Simulation summary

formula	symmetry	system	expt.	functional	remark	top zone-centre optical mode [cm⁻¹]
ordered Sn0.125Si0.875	P3m1, no. 156	-	-	PET-MAD-S 1.6 (machine-learned potential)	without LO-TO splitting	494
ordered Ba0.5Ca0.5CrO3	P4/mmm, no. 123	-	-	MACE-MPA-0 (machine-learned potential)	not the ground state; without LO-TO splitting	444
ZrWMo2N4	P-3m1	-	-	SevenNet-l3i5 (machine-learned potential)	without LO-TO splitting	564
AgAl	P-6m2, no. 187	(0001)-plane biaxial strain: +2.4%, cell clamped out of plane	-	EAM (force field)	doubtful: it relaxed to a cell whose proportions differ from the given one's by over 8%; without LO-TO splitting	223
ordered Mg0.75Zn0.25O	Pm-3m, no. 221	-	-	PBEsol	without LO-TO splitting	517
marcasite-type ruthenium diarsenide	Pnnm, no. 58	-	-	PBE	without LO-TO splitting	293
B2 ruthenium aluminide	-	-	-	MACE-MPA-0 (machine-learned potential)	without LO-TO splitting	287
bismuth oxysulfide (Bi2O2S)	I4/mmm, no. 139	-	-	PBEsol	without LO-TO splitting	455
ordered Sn0.25Si0.75	P-4m2, no. 115	constrained to the GeSi3 lattice	-	r2SCAN	without LO-TO splitting	540
tetragonal perovskite potassium niobate	-	uniaxially strained by -2.25% along [110], zero transverse strain	unstrained KNbO3 (orthorhombic perovskite, Amm2): highest zone-centre phonon 600 cm⁻¹ (ceramic, 300 K, Raman)	r²SCAN+D3(BJ)-ATM	without LO-TO splitting	625
Ga2TeSe	R3m	-3.6% biaxial strain in the (0001) plane, other dimensions held	-	rev-vdW-DF2	without LO-TO splitting	297
cuprite cuprous oxide	-	(111)-plane biaxial strain: +2.4%, cell clamped out of plane	unstrained Cu2O (Pn-3m): highest zone-centre phonon 79 meV (Γ4- (Γ15-) mode)	rigid-ion Morse (force field)	without LO-TO splitting	615
beta-HGaO2	-	-	-	PBEsol	without LO-TO splitting	2232
hexagonal-diamond Ge	P63/mmc	-1.6% biaxial strain in the (10-10) plane	unstrained Ge (4-layer polytype, P63/mmc): highest zone-centre phonon 299 cm⁻¹ (powder, Raman)	Tersoff (force field)	without LO-TO splitting	344
SnPtS4	P2/m, no. 10	at a pressure of 4 GPa	-	PET-OMat-S+D3(BJ) (machine-learned potential)	without LO-TO splitting	350
L10 NiCu	-	-1.6% isotropic strain within the (001) plane	-	PBEsol	without LO-TO splitting	290
osmium (Os)	P63/mmc, no. 194	-	-	rev-vdW-DF2	without LO-TO splitting	222
MgHgCu	Imma	-	-	PET-MAD-S 1.6 (machine-learned potential)	without LO-TO splitting	253
ordered PbS0.5Se0.5	P4/mmm, no. 123	uniaxially strained by +2% along [001], zero transverse strain	-	PBEsol	without LO-TO splitting	88
ordered Hg0.375Zn0.625S	Pm, no. 6	-	-	Stillinger-Weber (force field)	without LO-TO splitting	460
Cu3Ga	Pm-3m	-	-	SevenNet-0 (machine-learned potential)	without LO-TO splitting	200
CdI2-type titanium ditelluride	-	(0001)-plane biaxial strain: +3%, cell clamped out of plane	-	LDA	without LO-TO splitting	259
copper(I) iodide (CuI)	P4/nmm, no. 129	uniaxial strain ε = -1% along [110]	unstrained CuI (F-43m): highest zone-centre phonon 126 cm⁻¹ (300 K, inelastic neutron scattering)	PET-OMAD-S+D3(BJ) (machine-learned potential)	without LO-TO splitting	178
zinc-blende mercury selenide	F-43m, no. 216	-	highest zone-centre phonon 133 cm⁻¹ (90 K, Raman scattering)	r2SCAN	without LO-TO splitting	115